{"formula": "PtAl", "sg": "P63/mmc", "xc": "PBE", "energy of formation [eV per atom]": -0.90, "lab value": "PtAl (P213): formation enthalpy -199.9 kJ/mol (quoted from the de Boer and Pretorius compilations)"}
{"formula": "Fe3NiAs4", "sg": "Pm", "xc": "r2SCAN", "calculated band gap [eV]": 0.00}
{"formula": "orthorhombic TaMnB3", "sg": "Cmcm, #63", "case": "u: 5.7, double counting: fixed, kelvin: 600", "xc": "PBEsol+DMFT at 600 K with U = 5.7 eV and a fixed double counting, paramagnetic", "paramagnet's gap by DMFT [eV]": 0.0, "paramagnet's largest lasting local moment along one axis by DMFT [μB]": 1.5, "largest instantaneous local moment along one axis by DMFT [μB]": 2.35}
{"formula": "rhombohedral BaEuO2", "sg": "R-3m, #166", "xc": "r2SCAN", "shear modulus [GPa]": 51, "Young's modulus [GPa]": 129}
{"formula": "rhombohedral RbSbF6 (rubidium hexafluoroantimonate)", "sg": "R-3, #148", "xc": "r2SCAN", "net moment [μB per atom]": 0.00}
{"formula": "tetragonal Rb2PtI5", "sg": "P4/mmm, #123", "xc": "r²SCAN+rVV10", "energy of formation [eV per atom]": -0.95}
{"formula": "SrPo", "sg": "Fm-3m", "xc": "HSEsol", "energy of formation [eV per atom]": -1.72}
{"formula": "Mg3ZnSe4", "sg": "P-43m", "xc": "r²SCANh", "calculated least direct gap [eV]": 3.38, "density [g/cm³]": 3.73, "energy above competing phases [meV/atom]": 16}